{"formula": "MoCuO4", "sg": "Cmcm", "xc": "HSE", "computed energy gap [eV]": 3.36}
{"formula": "ordered Ba0.25Sr0.75S", "sg": "P4/mmm", "xc": "GGA-PBEsol", "a-axis length [Å]": 4.301, "cell parameter along the c axis [Å]": 12.13, "theoretical density [g/cm^3]": 3.911, "mean NN distance [Å]": 2.982}
{"formula": "CdNa2CsF5", "sg": "Immm", "xc": "r²SCAN", "formation enthalpy [eV/atom]": -2.75}
{"formula": "AgCd2GaS4", "sg": "Pmn21", "case": "-4.5% biaxial strain in the (001) plane, other dimensions held", "xc": "DD-RSH-CAM", "computed direct gap E_g,dir [eV]": 2.748, "experiment": "unstrained AgCd2GaS4 (Pmn21): band gap 2.15 eV (300 K)"}
{"formula": "corundum-type Ta2Mg4O9", "case": "+1.5% (0001) biaxial strain, out-of-plane dimension fixed", "xc": "HSE", "mean NN distance [Å]": 1.981, "minimum distance from Ta to its nearest neighbors [Å]": 1.906, "longest Ta–neighbour distance in the first coordination sphere [Å]": 2.121}
{"formula": "InNiLi2", "sg": "F-43m", "xc": "vdW-DF-cx", "computed energy gap [eV]": 0.00}
{"formula": "HgSbP", "sg": "R3m", "xc": "SevenNet-0 (machine-learned potential)", "remark": "doubtful: it relaxed to a cell whose proportions differ from the given one's by over 8%", "formation enthalpy [eV/atom]": 0.07}
{"formula": "MoHgO4", "sg": "I41/a", "xc": "HISS", "computed energy gap [eV]": 3.60}
{"formula": "InAu6Sb", "sg": "I4/mmm", "xc": "WC", "formation enthalpy [eV/atom]": -0.03}
{"formula": "C16H8F2N2O2", "sg": "P21/c", "xc": "rVV10", "formation enthalpy [eV/atom]": -0.31}
{"formula": "In2O3", "sg": "C2/m", "case": "biaxial ε_∥ = +1.5%, (001) plane", "xc": "GW (G0W0@r2SCAN)", "computed energy gap [eV]": 1.61, "experiment": "unstrained In2O3 (Ia-3): band gap 2.6 eV"}
{"formula": "BiScO3", "sg": "C2/m", "xc": "WC", "remark": "doubtful", "electron band mass [m_e]": 1.13}
{"formula": "Ti4S2Se5Te", "sg": "P3m1", "xc": "r2SCAN+D3(BJ)", "theoretical density [g/cm^3]": 4.955, "mean NN distance [Å]": 2.520, "a-axis length [Å]": 3.526, "cell parameter along the c axis [Å]": 24.21, "average nearest-neighbor distance at the 6-coordinate Ti site [Å]": 2.542}
{"formula": "AgSe", "sg": "I4/m", "xc": "r²SCAN", "DOS within ~0.2 eV of E_F [states/eV per atom]": 0.334}
{"formula": "MoZrHf2O8", "sg": "P-42m", "xc": "r²SCAN", "remark": "doubtful", "hole conductivity effective mass (directional harmonic mean) [m_e]": 1.393}
{"formula": "Pd8Os", "sg": "I4/mmm", "xc": "GGA-PBEsol", "remark": "doubtful: two programs disagree under PBEsol", "magnetic moment per atom [μB per atom]": 0.15}
{"formula": "high-temperature hexagonal Al2BaO4", "xc": "rigid-ion Morse (force field)", "mean atomic volume [Å³ per atom]": 14.8, "experiment": "volume 14.82 Å³/atom (diffraction)"}
{"formula": "GaRuMn2N", "sg": "P4/mmm", "xc": "r2SCAN-L", "magnetic moment per atom [μB per atom]": 0.57}
{"formula": "V4O9", "sg": "Pnma", "case": "+1.5% uniaxial strain along [010]", "xc": "HSE", "remark": "doubtful: the cells may be in different spin or electronic states, so their differences needn't come from the stated change", "E(ε) − E(0) [meV/atom]": -1.285, "σ_uniaxial (tensile > 0) [GPa]": 3.973}
{"formula": "Li3AcAs2", "sg": "P-3m1", "xc": "GGA-PBEsol", "electron band mass [m_e]": 0.25}
{"formula": "Zn3CaO4", "sg": "Cm", "xc": "GGA-PBEsol", "remark": "doubtful", "direction-averaged optical dielectric constant": 4.569, "isotropically averaged refractive index n(λ → ∞)": 2.137}
{"formula": "PtCa2O4", "sg": "Cmmm", "xc": "MACE-MPA-0 (machine-learned potential)", "compression modulus [GPa]": 97}
{"formula": "C4Se6", "sg": "P21/c", "xc": "GGA-PBEsol", "remark": "doubtful: it includes the strain energy of another functional's geometry", "formation enthalpy [eV/atom]": 0.63}
{"formula": "C6H8Cl6Cu2N4", "sg": "P-1", "case": "-2.4% (001) biaxial strain, out-of-plane dimension fixed", "xc": "r2SCAN+D4", "remark": "not the ground state", "magnetic moment per atom [μB per atom]": 0.08}